* ordered Mg0.5Zn0.5Al2O4 (F-43m, cubic): PBE D_calc 3.963 g/cm^3, nearest-neighbor distance averaged over all atoms 1.939 Å, cell length a 8.172 Å, average of the 6 shortest interatomic distances from the Al site 1.935 Å
* K2HF (P4/mmm, tetragonal), +3% biaxial strain in the (110) plane: PET-MAD-S 1.6 (machine-learned potential) volume per atom 21.1 Å³ per atom
* VMoO3F2 (Cmcm, orthorhombic): PBE+U volume per atom 13.5 Å³ per atom
* SrBaHfZrO6 (P4/mmm): PBEsol volume per atom 14.2 Å³ per atom
* wurtzite InAs (P6_3mc, hexagonal), +1.2% biaxial strain in the (11-20) plane: GFN1-xTB (tight binding) strain energy per atom 1.861 meV atom⁻¹, mean in-plane stress σ∥ (positive = tensile) 0.901 GPa
* hexagonal La2O2S (P-3m1, trigonal), +2.4% biaxial strain in the (11-20) plane: GW (G0W0 from PBE) calculated direct band gap 5.039 eV
* Hf3W3Al2C4 (P3m1): SevenNet-l3i5 (machine-learned potential) K0 169 GPa
* ZrY2O5 (Pnma, orthorhombic), +3% uniaxial strain along [001]: PBEsol cell length a 10.53 Å, unit cell dimension b 3.666 Å, cell parameter along the c axis 11.77 Å, D_calc 5.102 g/cm^3, nearest-neighbor distance averaged over all atoms 2.121 Å, distance from oxygen to the closest atom in its first coordination shell 1.951 Å
* CaZn2P2 (P-3m1), on the lattice of CaZn2As2: PBEsol (remark: without LO-TO splitting) highest-frequency Γ mode without LO–TO splitting 269 1/cm
* Ti8CN3 (C222, orthorhombic), +3% biaxial strain in the (001) plane: PW91 near-Fermi-level density of states (DOS, window half-width ≈ 0.4 eV) 0.528 states/eV per atom
* NaCl-type CsF: LDA calculated band gap Eg 5.39 eV [experimental value: band gap = 10.0 eV]
* tetragonal VLaO4 (I4_1/amd, tetragonal), +3% biaxial strain in the (100) plane: r2SCAN cell parameter along the c axis 6.746 Å, D_calc 4.434 g/cm^3, nearest-neighbor distance averaged over all atoms 1.843 Å, distance from lanthanum to the closest atom in its first coordination shell 2.429 Å, distance from La to its farthest first-shell neighbor 2.637 Å, strain along the (100) plane normal -1.713 % [experimental value: unstrained VLaO4 (I41/amd): a = 7.457, c = 6.548 Å (powder)]
* ordered ZnS0.5Se0.5 (P3m1, trigonal), +4.5% uniaxial strain along [11-20]: PBE volume per atom 22.2 Å³ per atom
* Cr2Rb2O7 (C2/c, monoclinic), -3% uniaxial strain along [010]: LDA distance from Rb to its farthest first-shell neighbor 2.927 Å, mean lateral strain ε_lat 0.293 %
* Zr2GeO6 (P-3m1, trigonal): PW91+U harmonic average of the effective mass of holes over crystal directions 1.098 m_0
* WNbO4 (Cmmm, orthorhombic): PBE formation energy per atom -2.19 eV atom⁻¹